First-principles data

BaCa2SeO6 (space group R-3), (0001)-plane biaxial strain: +1%
functional: HSE06
lowest optical phonon at the zone centre (negative if imaginary): 91.46 cm⁻¹

Zr2AuAs4 (space group P-4m2)
functional: PET-OMat-S (machine-learned potential)
volume: 20 Å³/atom

K2TlI3 (space group Immm)
functional: LDA
volume: 40 Å³/atom

Si4C3Ge (space group I-42m), +0.5% uniaxial strain along [110]
functional: MN12-SX
calculated band gap: 0.9 eV

WTiRuNi (space group Pmmm)
functional: LDA
calculated band gap: 0.0 eV

defect chalcopyrite zinc indium selenide
functional: r2SCAN+D3(BJ)
volume: 27 Å³/atom
experiment: volume 26.60 Å³/atom (diffraction)

Fr2MoAuI6 (space group Fm-3m)
functional: HSE06
magnetic moment: 0.3 μB/atom

TiMoSi (space group Ima2)
functional: r²SCAN
calculated band gap: 0.0 eV

kesterite-type Ag2ZnGeS4
functional: r²SCAN
lowest optical phonon at the zone centre (negative if imaginary): 30.70 cm⁻¹
mean lattice thermal conductivity at 300 K: 0.884 W/(m K)
lattice thermal conductivity across the c axis at 300 K: 0.912 W/(m K)
lattice thermal conductivity along the c axis at 300 K: 0.830 W/(m K)
mean lattice thermal conductivity at 300 K with a single isotope of each element: 0.887 W/(m K)

TaRh5 (space group P-62m)
functional: HSE06
volume: 14 Å³/atom

K2HfCl4Br2 (space group I4/m)
functional: TM
remark: doubtful
electron effective mass: 1.81 m_e

MoRu3RhAl3 (space group Amm2)
functional: PBEsol
bulk modulus: 242 GPa

CsNaIn2Br4 (space group P2/m)
functional: MACE-MPA-0 (machine-learned potential)
volume: 40 Å³/atom

MgZr2Ir3 (space group P4/mmm)
functional: PBEsol
calculated band gap: 0.0 eV

NaLi2V3O6 (space group Cm), on the lattice of NaLi2Nb3O6
functional: r2SCAN+rVV10
calculated smallest direct gap: 0.313 eV

tellurium dioxide (space group P2_12_12_1)
functional: PBEsol
elastic Debye temperature: 289.2 K
experiment: TeO2 (P43212): Debye temperature 235 K (single crystal, from elastic constants, resonant ultrasound elastic constants to 10 K)

Ag2HgSnS3Se (space group Cm)
functional: r2SCAN0
calculated smallest direct gap: 1.738 eV

Ti2PtPdCu2Al2 (space group P-4m2)
functional: SCAN
density of states within about 0.2 eV of the Fermi level: 0.414 states/eV per atom

hexagonal erbium disilicide
functional: PBEsol
remark: not the ground state
lowest optical phonon at the zone centre (negative if imaginary): 120.8 cm⁻¹

cubic antiperovskite Mg3NSb
functional: LAK
volume: 16 Å³/atom

Cu3Au-type HfIr3
functional: r²SCAN
volume: 15 Å³/atom
experiment: volume 15.13 Å³/atom (diffraction)

Lu4C2SSe (space group P-6m2)
functional: HSE12
remark: doubtful
calculated smallest direct gap: 1.366 eV

Ti2MoGa2 (space group C2/m)
functional: r2SCAN+SOC
calculated band gap: 0.0 eV

In3GaAlAs5 (space group R3m), in the In3GaAlP5 lattice
functional: vdW-DF-cx
calculated smallest direct gap: 0.206 eV